Compound; Space group; System; Functional; Remark; Result; experimental value
RhFeSrP₂; I4̄m2; -; optPBE-vdW; -; volume 18 Å³/atom; -
zinc metavanadate (ZnV₂O₆); C2; -; HSE; doubtful: a label or description may not fit the structure that was computed; calculated band gap 4.1 eV; ZnV2O6 (C2/m): band gap 2.09 eV (powder, diffuse reflectance)
AlRuTi₄N₂; P6̄m2; -; PET-MAD-S 1.6 (machine-learned potential); without LO-TO splitting; highest zone-center phonon frequency 560 cm-1; -
scandium antimonide (ScSb); P6₃/mmc; -; r²SCAN; -; volume 31 Å³/atom; ScSb (Fm-3m): volume 24.87 Å³/atom (diffraction)
CsNaSeO₄; I4̄; -; HSE06+BSE; -; "binding energy of the lowest direct exciton 2.753 eV; energy of the lowest bright exciton 4.654 eV; refractive index at 589 nm with excitons 1.567"; -
GaKTe₂; I4̄2d; -; r²SCAN; -; lowest optical phonon at the zone centre (negative if imaginary) 34.03 cm⁻¹; -
InVF₃; Pm3̄m; (111) biaxial strain, ε = -2%; r²SCAN; -; calculated band gap 0.9 eV; -
ZnPtRhY; F4̄3m; -; SevenNet-0 (machine-learned potential); doubtful: the cell is unstable against strain in DFT; "shear modulus (Hill average) 1.88 GPa; Young's modulus (Hill average) 5.61 GPa; elastic constant C11 130.1 GPa; elastic constant C12 126.6 GPa; elastic constant C44 1.96 GPa; Poisson's ratio (Hill average) 0.493"; -
W2RuN; P-6m2; -; GGA-PBEsol; without LO-TO splitting; highest zone-center phonon frequency 524 cm-1; -
zirconium monotelluride (ZrTe); P6̄m2; [112̄0] axis strained uniaxially by +1.5%; HSE; -; volume 24 Å³/atom; unstrained ZrTe (P-6m2): volume 23.68 Å³/atom (diffraction)
CdZn4SeTe4; Imm2; -; DFT-LDA; -; volume 27 Å³/atom; -
RbSiH₂; C2; -; HSE03; -; calculated band gap 2.7 eV; -
Al₅RhTi; P4/mmm; -; GGA-PBEsol; -; "density of states within about 0.2 eV of the Fermi level 0.392 states/eV per atom; shear modulus (Hill average) 68.89 GPa; Young's modulus (Hill average) 173.8 GPa; elastic constant C11 224.4 GPa; elastic constant C12 50.70 GPa; elastic constant C13 81.40 GPa"; -
Hg₃Cd₃Se₅Te; P3m1; (101̄0) biaxial strain, ε = -1%; r²SCAN; -; "lattice constant c 21.34 Å; density 6.761 g/cm³; mean distance to the nearest neighbour 2.670 Å; shortest distance from Se to its first shell of neighbours 2.642 Å; longest distance from Se to its first shell of neighbours 2.681 Å; strain normal to the (10-10) plane 1.168 %"; -
Sn5SSe3Te; R3m; -; r²SCAN; -; calculated smallest direct gap 0.279 eV; -
2H-WTe2; P63/mmc; -1.6% uniaxial strain along [0001]; DFT-LDA; -; volume 24 Å³/atom; -